Simulation summary

SrCo₂As₂ (I4/mmm, #139)
functional: PET-OMat-S (machine-learned potential)
remark: without LO-TO splitting
ω_max(Γ): 268 cm^-1

SrV₂O₆ (C2/m, #12)
functional: PBEsol+DMFT
max. long-lived d moment (PM state): 0.000 μB
maximum short-time (τ = 0) d-shell moment: 1.464 μB

CaZn2S2Te (P3m1)
functional: GLLB-SC
hole effective mass (harmonic mean over directions): 0.330 mₑ

HfCoNiSi₃ (R3m, #160), +1% biaxial strain in the (0001) plane
functional: r²SCAN
strain perpendicular to the (0001) plane: -0.878 %

ZrTi₃Zn₄ (P4mm, #99)
functional: r²SCAN
density of states N(E) averaged over approximately EF ± 0.2 eV: 0.779 states/eV per atom

Cu₄Zn₂Sn₂Se₇S (P1, #1)
functional: r²SCAN
remark: doubtful: the gap is so narrow that the bands may be crossed or inverted
computed E_gap: 0.03 eV

TeO₂ (Fdd2, #43), +1% uniaxial strain along [010]
functional: HSE06
atomic volume: 16.2 A^3/atom
experiment: unstrained TeO2 (P41212): volume 14.70 Å³/atom (diffraction)

CdY₃N (Pm3̄m, #221)
functional: HSE06
Poisson's ratio (Voigt–Reuss–Hill average): 0.191
aggregate compressional wave velocity VP: 5.532 km s⁻¹
polycrystalline shear wave velocity: 3.420 km s⁻¹
Debye temperature (elastic): 398.0 K

AuInSn₂ (P4mm, #99)
functional: r2SCAN+D3(BJ)-ATM
atomic volume: 23.5 A^3/atom

NbAuLi (Cmme, #67)
functional: LDA
density of states N(E) averaged over approximately EF ± 0.2 eV: 0.475 states/eV per atom

Ta₃W₂Nb (Cmm2, #35)
functional: HSE06
computed E_gap: 0.00 eV

Rb₂KPdCl₄F₂ (C2/m, #12)
functional: vdW-DF3-opt1
formation energy per atom: -1.81 eV atom⁻¹

Nb3Pd2 (I4/mmm), +3% biaxial strain in the (001) plane
functional: r²SCAN
a-axis lattice constant: 2.878 Å
cell parameter along the c axis: 20.66 Å
mass density: 9.540 g/cm³
avg. NN distance rNN: 2.861 Å
minimum first-shell coordination distance d_min of Pd: 2.852 Å
first-shell Pd bond distance (max.): 2.878 Å
experiment: unstrained Nb0.6Pd0.4 (alloy, α-Mn type, I-43m): density 10.2 g/cm³

Mg₂HgZn₃Te₆ (P3m1, #156)
functional: PBEsol
Debye temperature (elastic): 184.4 K

Hf2ZrS2Se4 (C2/m), -3% biaxial strain in the (001) plane
functional: rev-vdW-DF2
computed lowest direct band-gap energy E_dir: 0.384 eV

CsRbCaCl4 (I4mm), -2.4% biaxial strain in the (001) plane
functional: PET-OMat-S (machine-learned potential)
atomic volume: 34.6 A^3/atom

CoAg₇ (I4/mmm, #139)
functional: r²SCAN
remark: not the ground state
formation energy per atom: 0.13 eV atom⁻¹

CuHf₂As₃ (P4̄m2, #115)
functional: HSE06
formation energy per atom: -0.75 eV atom⁻¹

Rb₂KTlI₄ (P2/m, #10)
functional: rev-vdW-DF2
atomic volume: 46.7 A^3/atom

GeSe₂ (P6₃mc, #186), on the lattice of SnSe2
functional: r2SCAN+rVV10
computed E_gap: 0.00 eV
experiment: unstrained GeSe2 (P21/c): band gap 2.74 eV (at an unstated temperature)

BAl₃AsSb₃ (R3m, #160)
functional: r²SCAN
mass density: 4.421 g/cm³
avg. NN distance rNN: 2.457 Å
a-axis lattice constant: 4.114 Å
cell parameter along the c axis: 40.90 Å
average B-site bond length (4 nearest neighbors): 2.431 Å

Pb₅Se₄Te (R3̄m, #166), at 6 GPa
functional: HISS
atomic volume: 27.4 A^3/atom

CsMg₄PAs₂ (P4/mmm, #123), -1% biaxial strain in the (100) plane
functional: vdW-DF3-opt1
lowest ω_opt(Γ) (< 0 if imaginary): 50.85 cm^-1

AgInC₄N₄ (P4̄3m, #215), at 6 GPa
functional: MGGAC
computed lowest direct band-gap energy E_dir: 4.431 eV

cubic BaF₂, +1.6% biaxial strain in the (110) plane, other dimensions held
functional: PET-OMat-S (machine-learned potential)
strain energy per atom: 3.742 meV/atom
mean biaxial stress (tension positive): 1.767 GPa

4H-Ge (P6₃/mmc, #194), -2.4% uniaxial strain along [11-20]
functional: HSE06
remark: without LO-TO splitting
ω_max(Γ): 309 cm^-1
experiment: unstrained Ge (Fd-3m): highest zone-centre phonon 301 cm⁻¹ (Raman spectroscopy)

RbLaSe₂ (P3̄m1, #164)
functional: r²SCAN
mass density: 4.567 g/cm³
avg. NN distance rNN: 3.165 Å
a-axis lattice constant: 4.420 Å
cell parameter along the c axis: 8.217 Å
average Rb-site bond length (6 nearest neighbors): 3.542 Å

Na₂CaHfTe₄ (P2/m, #10), at 4 GPa
functional: r²SCAN
lowest ω_opt(Γ) (< 0 if imaginary): 51.54 cm^-1

CdHg₃S₃Se (R3m, #160)
functional: SevenNet-0 (machine-learned potential)
VRH shear modulus G: 12.20 GPa
Young's modulus (Voigt–Reuss–Hill average): 33.68 GPa
second-order elastic constant C11: 67.33 GPa
second-order elastic constant C12: 38.30 GPa
second-order elastic constant C13: 34.28 GPa
second-order elastic constant C33: 72.23 GPa

Cs2MoF5 (P4/mmm), -0.75% biaxial strain in the (001) plane
functional: HSE06
remark: not the ground state
computed E_gap: 3.34 eV

NaIBr₂ (P6₃/mmc, #194)
functional: HSE06
second-order elastic constant C13: 10.92 GPa
second-order elastic constant C33: 49.63 GPa
second-order elastic constant C44: 0.47 GPa
Poisson's ratio (Voigt–Reuss–Hill average): 0.403

InAlGa₂As₂Sb₂ (Pm, #6)
functional: LMBJ
electron band mass: 0.11 mₑ